formula; symmetry; system; experimental value; theory; remark; result
CdSnS2; P4mm, tetragonal; 2 GPa; -; LDA; -; mean Fermi velocity ⟨vF⟩ 4.147 10⁵ m/s
BaHfZn2; P4/mmm, tetragonal; -2% [110] uniaxial strain; -; PBEsol; without LO-TO splitting; ω_max(Γ) 153 cm^-1
ordered Zr0.25Hf0.75O2; C222, orthorhombic; biaxially strained by +2% in the (010) plane, cell otherwise fixed; -; PBEsol; -; "average nearest-neighbor distance ⟨dNN⟩ 2.087 angstrom; distance from oxygen to the closest atom in its first coordination shell 2.082 angstrom; distance from oxygen to the furthest atom in its first coordination sphere 2.147 angstrom"
TiCu3Al8; C222, orthorhombic; -; -; PET-OMat-S (machine-learned potential); -; wavenumber of the lowest-lying optical phonon at the Brillouin zone centre (negative if imaginary) -73.63 cm^-1
Sn3SiC2; P3m1; -; -; LDA; doubtful: it includes the strain energy of another functional's geometry; formation energy from the elements 0.4 eV per atom
ordered Hf0.75Ti0.25O2; P2/m, monoclinic; +1% (100) biaxial strain; -; PBE; -; V/N 12 Å^3/atom
MnCoB2; Pmn2_1, orthorhombic; +1% [100] uniaxial strain; -; PBEsol; -; "DOS within ~0.2 eV of EF 0.511 states/eV per atom; near-EF spin polarization -48.68 %; max. atomic spin moment ms 1.656 μB; E_strained − E_unstrained 0.866 meV/atom; σ_uniaxial (tensile > 0) 3.633 GPa"
NiSc; Pm-3m, cubic; -1.5% (001) biaxial strain; -; PBEsol; -; "mean Fermi velocity ⟨vF⟩ 6.147 10⁵ m/s; average in-plane stress (tensile positive) -3.139 GPa"
AsSbSeTe2; -; 2D slab; -; PBE; doubtful; mean in-plane stiffness (2D Young's modulus) 7.63 N/m
Ni; I4/mmm, tetragonal; -; -; PBE; doubtful: the cell is unstable against strain in DFT; "elastic stiffness constant C11 163.1 GPa; elastic stiffness constant C12 242.8 GPa; elastic stiffness constant C13 156.7 GPa; elastic stiffness constant C33 307.2 GPa; elastic stiffness constant C44 135.0 GPa"
GeTe2; P4_2/nmc, tetragonal; -; -; optB86b-vdW; -; DOS within ~0.2 eV of EF 0.395 states/eV per atom
In4C3; R-3m, rhombohedral; -; -; SevenNet-0 (machine-learned potential); -; formation energy from the elements 0.9 eV per atom
wurtzite CdSe; -; -; C13 = 38.9 GPa, C33 = 83.6 GPa (single crystal, 298 K), C44 = 13.2 GPa, Poisson's ratio = 0.37, longitudinal speed of sound = 3.57 km/s (single crystal, low temperature, resonant Brillouin scattering), transverse speed of sound = 1.622 km/s (polycrystal, 295 K, ultrasonic pulse-echo); LDA; -; "elastic stiffness constant C13 42.65 GPa; elastic stiffness constant C33 92.20 GPa; elastic stiffness constant C44 13.84 GPa; Poisson's ratio (Voigt–Reuss–Hill average) 0.373; longitudinal wave velocity of the polycrystalline aggregate 3.687 km s⁻¹; shear sound speed (polycrystalline) 1.660 km s⁻¹"
NaLaTi2O6; P4/mmm; -2.4% uniaxial strain along [010]; -; SevenNet-0 (machine-learned potential); -; V/N 12 Å^3/atom
SrCaSn; Pnma, orthorhombic; -; -; r2SCAN; -; computed min. direct gap 0.522 eV
ZrSi7C8; Pm; -; -; PET-OMAD-S+D3(BJ) (machine-learned potential); without LO-TO splitting; ω_max(Γ) 895 cm^-1
Sn2Pt2S4Te3Se; -; 2D slab; -; r2SCAN; doubtful: the k-points may have missed a band edge, or a crossing of bands; E_vac − E_CBM 4.7 eV
Bi2MnFeO6; P4/mmm; -; -; PBE; -; "DOS within ~0.2 eV of EF 0.375 states/eV per atom; near-EF spin polarization -42.36 %; max. atomic spin moment ms 3.249 μB"
Fe5Ni3; Cmmm, orthorhombic; -2.4% (100) biaxial strain; -; optB88-vdW; -; "DOS within ~0.2 eV of EF 1.098 states/eV per atom; near-EF spin polarization 29.14 %; max. atomic spin moment ms 1.995 μB"
ordered Hf0.5Zr0.5O2; P-4m2, tetragonal; +3% [110] uniaxial strain; -; GW (G0W0 from PBE); -; computed min. direct gap 5.659 eV
ordered Ge0.125Si0.875; R3, rhombohedral; -; -; PET-OMAD-S (machine-learned potential); -; V/N 18 Å^3/atom
bulk Janus 2H-MoSSe; -; -; -; PET-OMat-S+D3(BJ) (machine-learned potential); -; V/N 19 Å^3/atom
Ta4Nb2C3N3; P-62m; -; -; PBE+rVV10L; -; computed energy gap 0.0 eV
Sr2NbSnO6; I4/m, tetragonal; -; -; PBE; doubtful: it includes the strain energy of another functional's geometry; formation energy from the elements -2.5 eV per atom